{"compound": "lanthanum stannate", "space_group": "P21/c", "method": "DD-RSH-CAM with spin-orbit coupling", "theoretical E_gap [eV]": 5.97, "measured": "La2Sn2O7 (pyrochlore, Fd-3m): band gap 4.3 eV"}
{"compound": "In5P3S3", "space_group": "Pmm2", "method": "HSE06", "theoretical E_gap [eV]": 1.73}
{"compound": "L10 GaTi", "method": "r2SCAN", "theoretical E_gap [eV]": 0.00}
{"compound": "CuZn2GaS4", "space_group": "I-42m", "method": "HSE06", "theoretical E_gap [eV]": 2.63}
{"compound": "rock-salt thorium(IV) carbide", "method": "r2SCAN", "theoretical E_gap [eV]": 0.00, "measured": "band gap 0 eV (a metal, no gap)"}
{"compound": "Al2GaN3", "space_group": "Cm", "method": "HSE06", "theoretical E_gap [eV]": 4.72, "measured": "Al2GaN3 (alloy, P63mc): band gap 4.87 eV (film, optical transmittance and reflectance)"}
{"compound": "cubic double perovskite Ba2BiO6Y", "method": "HSE06", "theoretical E_gap [eV]": 3.86}
{"compound": "Ta3In", "space_group": "P4/mmm", "method": "r2SCAN+rVV10", "theoretical E_gap [eV]": 0.00}
{"compound": "Ba2S4Ti", "space_group": "Pnma", "method": "r2SCAN", "theoretical E_gap [eV]": 2.44}
{"compound": "hexagonal Ni3Sn", "method": "OFR2", "theoretical E_gap [eV]": 0.00, "measured": "band gap 0 eV (metallic, no gap)"}
{"compound": "cubic pyrochlore calcium pyroniobate", "method": "HSE06 with spin-orbit coupling", "theoretical E_gap [eV]": 2.92, "measured": "Ca2Nb2O7 (phase not stated): band gap 4.3 eV (powder)"}
{"compound": "BaF2O7Si2Y2", "space_group": "P-1", "method": "G0W0 with spin-orbit coupling", "theoretical E_gap [eV]": 8.19}
{"compound": "chalcopyrite MgP2Sn", "method": "an optimally tuned hybrid with spin-orbit coupling", "theoretical E_gap [eV]": 2.22}
{"compound": "Ga2O6Sr3", "space_group": "R3", "method": "HSE06", "theoretical E_gap [eV]": 4.55}
{"compound": "Ba3S7Sn2", "space_group": "P21/c", "method": "HSE06", "theoretical E_gap [eV]": 3.33}
{"compound": "In5Se8Tl3", "space_group": "P422", "method": "r2SCAN", "theoretical E_gap [eV]": 0.81}
{"compound": "lead bismuth niobate", "space_group": "I4/mmm", "method": "an optimally tuned hybrid with spin-orbit coupling", "theoretical E_gap [eV]": 2.42, "measured": "PbBi2Nb2O9 (Cmc21): optical gap 2.88 eV"}
{"compound": "Bi2OSr4", "space_group": "I4mm", "method": "HSE06", "theoretical E_gap [eV]": 1.44}
{"compound": "SSe3Zn4", "space_group": "P-43m", "method": "HSE06", "theoretical E_gap [eV]": 2.59}
{"compound": "O6SbSr2Y", "space_group": "P21/c", "method": "HSE06", "theoretical E_gap [eV]": 5.78}
{"compound": "AlCdF6Na", "space_group": "Pnma", "method": "G0W0 with spin-orbit coupling", "theoretical E_gap [eV]": 9.26}
{"compound": "yttrium(III) fluoride", "space_group": "P-3c1", "method": "evGW0", "theoretical E_gap [eV]": 12.64}
{"compound": "Co2CuGe2", "space_group": "Pmma", "method": "r2SCAN", "theoretical E_gap [eV]": 0.00}
{"compound": "Na2HfO3", "space_group": "Pnma", "method": "HSE06", "theoretical E_gap [eV]": 5.14}
{"compound": "BaF4OTi", "space_group": "Pbcm", "method": "TASK", "theoretical E_gap [eV]": 4.34}
{"compound": "AlBCu2Se4", "space_group": "I-4", "method": "DD-r2SCANH with spin-orbit coupling", "theoretical E_gap [eV]": 2.69}
{"compound": "O3Tl2Zr", "space_group": "Pnma", "method": "HSE06", "theoretical E_gap [eV]": 2.64}
{"compound": "Ca3TeO6", "space_group": "P21/c", "method": "HSE06", "theoretical E_gap [eV]": 5.45}
{"compound": "magnesium orthotellurate", "space_group": "R-3", "method": "r2SCAN", "theoretical E_gap [eV]": 3.99}
{"compound": "AlFeNb6", "space_group": "Pm-3", "method": "r2SCAN+rVV10", "theoretical E_gap [eV]": 0.00}
{"compound": "scheelite-type hafnium germanate", "method": "DD-r2SCANH with spin-orbit coupling", "theoretical E_gap [eV]": 7.21}
{"compound": "tetragonal yttrium digermanate", "method": "HSE06", "theoretical E_gap [eV]": 5.83}